{"compound": "monoclinic Nb₈AgLi₂₃O₃₂", "space_group": "Cm, monoclinic", "method": "hybrid DFT (HSE06)", "volume [A^3/atom]": 9.5}
{"compound": "hexagonal Ir₂YSi", "space_group": "P6₃/mmc, hexagonal", "method": "r2SCAN+rVV10", "volume [A^3/atom]": 16.6}
{"compound": "L12 Al₃Sc", "space_group": "Pm3̄m, cubic", "method": "DFT (LDA)", "volume [A^3/atom]": 16.4}
{"compound": "hexagonal Co₄GdB", "space_group": "P6/mmm, hexagonal", "method": "DFT (r2SCAN)", "volume [A^3/atom]": 12.4}
{"compound": "cubic Ni₂Hg₂OF₆", "space_group": "Fd3̄m, cubic", "method": "r2SCAN+rVV10", "volume [A^3/atom]": 12.4, "lab value": "volume = 12.51 Å³/atom (diffraction)"}
{"compound": "trigonal Bi₄As₂Se₃", "space_group": "P3̄m1, trigonal", "method": "DFT (r2SCAN)", "volume [A^3/atom]": 29.7}
{"compound": "monoclinic Sn₂Zn₂As₃N", "space_group": "C2, monoclinic", "method": "DFT (r2SCAN)", "volume [A^3/atom]": 21.7}
{"compound": "chalcostibite CuSbS₂", "space_group": "Pnma, orthorhombic", "method": "r2SCAN+D4", "volume [A^3/atom]": 20.6, "lab value": "volume = 20.69 Å³/atom (diffraction)"}
{"compound": "TiZn4", "space_group": "R-3m", "method": "DFT (r2SCAN)", "volume [A^3/atom]": 14.7}
{"compound": "tetragonal Zn₄Zr₃Mg", "space_group": "I4/mmm, tetragonal", "method": "DFT (r2SCAN)", "volume [A^3/atom]": 17.9}
{"compound": "monoclinic BaAs₂S₄", "space_group": "P2₁/c, monoclinic", "method": "r2SCAN+rVV10", "volume [A^3/atom]": 24.8}
{"compound": "InSiSe3", "space_group": "P-31m", "method": "vdW-DF3-opt2", "volume [A^3/atom]": 24.9}
{"compound": "ZnAlON", "space_group": "P3m1", "method": "DFT (r2SCAN)", "volume [A^3/atom]": 11.0}
{"compound": "tetragonal VHfGe", "space_group": "I4/mmm, tetragonal", "system": "NM calculation", "method": "DFT (r2SCAN)", "volume [A^3/atom]": 16.4}
{"compound": "monoclinic Ba₃OSe₂", "space_group": "C2/c, monoclinic", "method": "r2SCAN+rVV10", "volume [A^3/atom]": 32.4}
{"compound": "monoclinic ScSe₂Br", "space_group": "P2₁/m, monoclinic", "method": "vdW-DF-cx", "volume [A^3/atom]": 24.4}